Computed values

| Crystal | Space group | Case | Theory | Remark | Result | experiment |
|---|---|---|---|---|---|---|
| Mo2TiZrSi4 | Pm, No. 6 | - | GGA-PBEsol | - | Debye temperature derived from elastic moduli 531.8 K | - |
| Pb3SnTe4 | C2/m | - | GGA-PBEsol | doubtful | hole effective mass m_h* harmonically averaged over directions 0.083 m_0 | - |
| Ag3Cs2H5 | C2/m, No. 12 | - | GGA-PBEsol | - | mean atomic volume 18.1 Å3/atom | - |
| AgGaSe2O8 | C2/m | -2% biaxial strain in the (001) plane | HSEsol | - | calculated band-gap energy 3.36 eV | - |
| InAl3AsBi3 | R3m | - | PBEsol+D3(BJ) | doubtful: it includes the strain energy of another functional's geometry | ΔE_f 0.12 eV/atom | - |
| ZnZr5 | P-62m, No. 189 | - | r²SCAN | - | a-axis lattice constant 5.450 angstrom; lattice constant c 5.095 angstrom; density ρ 6.608 g/cm3; mean NN distance 3.054 angstrom; minimum distance from Zr to its nearest neighbors 2.986 angstrom; distance from zirconium to the furthest atom in its first coordination sphere 3.230 angstrom | - |
| ZrTiPd2Cu2In2 | P-4m2 | - | LDA | - | mean atomic volume 15.7 Å3/atom | - |
| Ag2CaSiS3Se | P1, No. 1 | - | r²SCAN | without LO-TO splitting | highest optical phonon frequency at Γ 511 cm-1 | - |
| antiperovskite PbSr3O | - | - | r²SCAN | - | mean atomic volume 27.6 Å3/atom | volume = 27.32 Å³/atom (diffraction) |
| RuTiTe | F-43m, No. 216 | cell parameters taken from ZrRuTe | GW (G₀W₀@PBEsol) | - | calculated smallest direct gap 0.517 eV | - |
| Ga4Al2AsSb5 | P3m1 | - | r2SCAN0 | - | calculated band-gap energy 1.18 eV | - |
| Rb2RuBr6 | Fm-3m | - | GGA-PBEsol | - | bulk modulus K 14 GPa | - |
| MgLi2Br2Cl2 | Cmmm, No. 65 | - | HSE | doubtful | hole effective mass m_h* harmonically averaged over directions 1.099 m_0 | - |
| Ni2SrSi2 | I4/mmm, No. 139 | (001) in-plane biaxial strain of -1.2% | r²SCAN | - | a-axis lattice constant 4.000 angstrom; lattice constant c 10.37 angstrom; density ρ 5.229 g/cm3; mean NN distance 2.463 angstrom; minimum distance from Si to its nearest neighbors 2.279 angstrom; distance from silicon to the furthest atom in its first coordination sphere 2.279 angstrom | - |
| NiIrSi2 | Pmn21, No. 31 | - | vdW-DF | doubtful: it includes the strain energy of another functional's geometry | ΔE_f -0.44 eV/atom | - |
| paramontroseite VO2 | Pnma | -2.4% biaxial strain in the (010) plane | r2SCAN+rVV10 | - | density of states N(E) averaged over approximately E_F ± 0.4 eV 0.400 states/eV per atom; spin polarization near the Fermi level 99.85 %; maximum local spin moment 0.898 Bohr magnetons; energy relative to the unstrained structure 7.334 meV atom⁻¹; average in-plane normal stress (+ tensile, − compressive) -5.115 GPa | - |
| L12 CrPd3 | Pm-3m | -1.5% uniaxial strain along [001], other dimensions held | r2SCAN+rVV10 | - | net magnetic moment μ 0.00 μB/atom | - |
| PtPdRu2O8 | Immm, No. 71 | - | HSE | - | ΔE_f -0.65 eV/atom | - |
| Sc6Sn2C | P-3m1 | - | MACE-MPA-0 (machine-learned potential) | without LO-TO splitting | highest optical phonon frequency at Γ 478 cm-1 | - |
| La2Cd2Sb2N | I4/mmm, No. 139 | - | mBEEF | - | density of states N(E) averaged over approximately E_F ± 0.2 eV 0.354 states/eV per atom | - |
| LuH2Cl | R-3m, No. 166 | cell parameters taken from LuH2Br | rVV10 | - | calculated smallest direct gap 2.076 eV | - |
| AlB3N4 | P-4m2 | +1.2% biaxial strain in the (001) plane | CHGNet 0.3.0 (machine-learned potential) | - | mean atomic volume 7.0 Å3/atom | - |
| ordered Sr0.5Ca0.5I2 | P2/m, No. 10 | (100) in-plane biaxial strain of -2% | HSE06+D3 | - | calculated band-gap energy 4.70 eV | - |
| AgAu2Cu9 | P-3m1 | - | r2SCAN+SOC | - | ΔE_f -0.01 eV/atom | - |
| LaBa3O4 | C2/m, No. 12 | (001) in-plane biaxial strain of -4.5% | SevenNet-0 (machine-learned potential) | - | mean atomic volume 20.3 Å3/atom | - |
| TiHf2Se6 | R-3, No. 148 | - | optB88-vdW | doubtful: it includes the strain energy of another functional's geometry | ΔE_f -1.36 eV/atom | - |
| Ga2InZr | I-4m2, No. 119 | cell parameters taken from ZrInAl2 | WC | - | density of states N(E) averaged over approximately E_F ± 0.2 eV 0.310 states/eV per atom; ⟨v_F⟩ 6.870 10⁵ m/s | - |
| BiSbSe3 | P21/m | - | HSE | - | mean radius of the first coordination shell around the selenium site 2.947 angstrom | - |
| ordered Ba2Sb0.5As0.5 | P4/mmm, No. 123 | - | LDA | - | ΔE_f -0.92 eV/atom | - |
| HgSn2Pb2S5 | Cm, No. 8 | (010) in-plane biaxial strain of -0.75% | MACE-MPA-0 (machine-learned potential) | without LO-TO splitting | highest optical phonon frequency at Γ 342 cm-1 | - |
| Ti2TaGe3 | Pmmm | - | GGA-PBEsol | doubtful | unscreened plasma energy averaged over polarisation directions 5.452 eV | - |
| Zn2Ag4CaSr5 | C2/m, No. 12 | at 2 gigapascals | HSE | - | calculated band-gap energy 0.00 eV | - |